Relaxed structures from a DFT study of Cl on Si's site in RuSi (P213)

They can include metastable forms and reference structures, such as a clean host or a free molecule. Learned potentials proposed many of the starting structures, and made any amorphous part.

A periodic cell (ClRu36Si35, net moment 1 μB), relaxed in DD-RSH-CAM:
72
Lattice="0 -4.7051 -9.4102 -9.4102 0 4.7051 -4.7051 9.4102 0" pbc="T T T"
Ru -5.302 2.893 -7.611
Si -2.796 -2.746 -7.465
Si -5.124 0.419 -6.668
Si -5.124 5.119 -6.687
Si -5.119 -4.313 -6.643
Ru -7.612 -0.573 -6.478
Ru -2.941 -0.545 -6.475
Ru -7.632 4.151 -6.47
Ru -6.483 -2.935 -5.322
Ru -1.803 -2.914 -5.263
Ru -11.177 1.77 -5.275
Ru -6.486 1.804 -5.274
Si -9.011 -1.974 -5.108
Si -4.304 -1.936 -5.117
Si -8.998 2.764 -5.103
Si -4.304 2.773 -5.126
Ru -8.949 -4.245 -4.253
Si -11.353 -0.413 -4.311
Si -1.95 -0.405 -4.292
Si -6.595 -0.35 -4.338
Si -11.39 4.288 -4.296
Si -6.653 4.311 -4.292
Ru -4.121 5.314 -4.162
Ru -8.813 0.564 -4.132
Ru -4.143 0.586 -4.133
Ru -8.861 5.282 -4.112
Ru -10.05 -1.798 -2.924
Ru -5.279 -1.741 -2.882
Ru -9.982 2.899 -2.916
Ru -5.27 2.928 -2.929
Ru -5.291 7.626 -2.904
Si -12.178 1.927 -2.757
Si -7.463 1.931 -2.764
Si -2.761 1.968 -2.788
Si -7.484 6.648 -2.764
Cl -7.344 -2.608 -2.627
Si -9.831 0.396 -1.95
Si -5.109 5.128 -1.956
Si -5.076 0.468 -1.921
Si -9.767 5.04 -1.892
Ru -2.921 -0.56 -1.791
Ru -12.332 4.092 -1.773
Ru -7.603 4.122 -1.788
Ru -2.92 4.163 -1.803
Ru -7.589 -0.555 -1.714
Ru -11.177 1.77 -0.557
Ru -6.489 1.789 -0.56
Ru -1.825 1.807 -0.606
Ru -11.141 6.471 -0.578
Ru -6.495 6.488 -0.577
Si -9.066 -1.879 -0.36
Si -8.995 2.765 -0.399
Si -4.28 2.774 -0.413
Si -8.936 7.459 -0.374
Si -4.311 7.49 -0.404
Si -11.347 4.279 0.415
Si -6.625 4.293 0.405
Si -6.622 9.016 0.392
Si -6.629 -0.38 0.478
Ru -4.13 5.285 0.55
Ru -8.84 0.573 0.58
Ru -4.138 0.562 0.569
Ru -8.812 5.243 0.57
Ru -9.972 2.92 1.79
Ru -5.258 2.92 1.769
Ru -9.95 7.598 1.783
Si -7.457 1.947 1.933
Si -12.155 6.633 1.942
Si -7.485 6.656 1.946
Si -9.822 0.395 2.791
Si -9.798 5.101 2.785
Ru -12.31 8.815 2.89

A periodic cell (ClRu36Si35, charge -1), relaxed in DD-RSH-CAM:
72
Lattice="0 -4.7051 -9.4102 -9.4102 0 4.7051 -4.7051 9.4102 0" pbc="T T T"
Ru -5.297 2.885 -7.618
Si -2.797 -2.755 -7.462
Si -5.129 0.412 -6.672
Si -5.123 5.118 -6.689
Si -5.119 -4.317 -6.642
Ru -7.608 -0.575 -6.474
Ru -2.948 -0.551 -6.477
Ru -7.629 4.147 -6.486
Ru -6.489 -2.943 -5.327
Ru -1.806 -2.916 -5.257
Ru -11.184 1.768 -5.278
Ru -6.48 1.801 -5.276
Si -9.015 -1.979 -5.112
Si -4.307 -1.946 -5.109
Si -9 2.766 -5.11
Si -4.301 2.767 -5.13
Ru -8.947 -4.251 -4.254
Si -11.353 -0.416 -4.315
Si -1.95 -0.412 -4.297
Si -6.591 -0.348 -4.335
Si -11.392 4.286 -4.298
Si -6.655 4.303 -4.3
Ru -4.125 5.32 -4.17
Ru -8.812 0.57 -4.142
Ru -4.142 0.577 -4.134
Ru -8.862 5.262 -4.115
Ru -10.059 -1.805 -2.93
Ru -5.272 -1.736 -2.871
Ru -9.988 2.892 -2.921
Ru -5.27 2.919 -2.939
Ru -5.294 7.622 -2.905
Si -12.186 1.922 -2.761
Si -7.462 1.925 -2.762
Si -2.769 1.968 -2.79
Si -7.49 6.64 -2.767
Cl -7.348 -2.586 -2.633
Si -9.834 0.394 -1.96
Si -5.113 5.123 -1.965
Si -5.077 0.466 -1.918
Si -9.774 5.036 -1.899
Ru -2.92 -0.567 -1.792
Ru -12.334 4.086 -1.775
Ru -7.612 4.119 -1.795
Ru -2.923 4.165 -1.804
Ru -7.602 -0.537 -1.714
Ru -11.181 1.762 -0.565
Ru -6.486 1.791 -0.552
Ru -1.83 1.801 -0.612
Ru -11.135 6.455 -0.585
Ru -6.495 6.481 -0.581
Si -9.066 -1.877 -0.364
Si -8.999 2.766 -0.396
Si -4.278 2.771 -0.414
Si -8.939 7.45 -0.376
Si -4.308 7.484 -0.407
Si -11.35 4.279 0.41
Si -6.625 4.283 0.398
Si -6.621 9.009 0.39
Si -6.637 -0.38 0.478
Ru -4.133 5.275 0.543
Ru -8.848 0.574 0.589
Ru -4.139 0.558 0.566
Ru -8.803 5.234 0.574
Ru -9.981 2.922 1.79
Ru -5.26 2.913 1.769
Ru -9.952 7.603 1.782
Si -7.459 1.941 1.933
Si -12.156 6.63 1.937
Si -7.482 6.652 1.942
Si -9.827 0.39 2.792
Si -9.792 5.102 2.789
Ru -12.318 8.813 2.883
